Calculated properties

Q: What does PET-OMat-S (machine-learned potential) give for Ru5Cu2Al3 in P2/m, #10 (at 5 GPa)?
A: The volume is 13.0 Å³ per atom.

Task: estimate the PET-OMAD-S (machine-learned potential) result for rock-salt SnS in Fm-3m.
Answer: volume 23.6 Å³ per atom
Experiment gives SnS (Fm-3m) a volume of 24.39 Å³/atom (diffraction).

Task: estimate the PET-MAD-S 1.6 (machine-learned potential) result for GaBPSb in P3m1 (+1.6% biaxial strain in the (10-10) plane).
Answer: volume 19.7 Å³ per atom

Q: What does rev-vdW-DF2 give for germanium diselenide (GeSe2) in P6_3/mmc, #194?
A: The volume is 22.0 Å³ per atom.

Task: estimate the MACE-MPA-0 (machine-learned potential) result for Co4InGa in P-6m2, #187.
Answer: volume 13.0 Å³ per atom

Task: estimate the rev-vdW-DF2 result for tin telluride (SnTe) in Cmcm, #63 (-0.5% uniaxial strain along [100]).
Answer: volume 31.8 Å³ per atom
Experimentally, unstrained SnTe (Fm-3m) has a volume of 31.45 Å³/atom (diffraction).

Task: estimate the SevenNet-l3i5 (machine-learned potential) result for PbSnSeTe in R3m.
Answer: volume 31.3 Å³ per atom

Q: What does SevenNet-l3i5 (machine-learned potential) give for LiCdO2 in R-3m, #166?
A: The volume is 11.4 Å³ per atom.

Q: What does PBE give for Na2Ta2O3S3 in R3?
A: The volume is 16.8 Å³ per atom.

Q: What does PET-OMat-S (machine-learned potential) give for TiMoCu4 in F-43m, #216?
A: The volume is 13.3 Å³ per atom.

Task: estimate the MS2 result for calcite-type InBO3 in R-3c.
Answer: volume 10.5 Å³ per atom
As measured, InBO3 (R-3c) has a volume of 10.36 Å³/atom (296 K, diffraction).

Q: What does PET-MAD-S 1.6 (machine-learned potential) give for MgZnHfSnO6 in R3, #146 (-1.2% uniaxial strain along [0001])?
A: The volume is 11.3 Å³ per atom.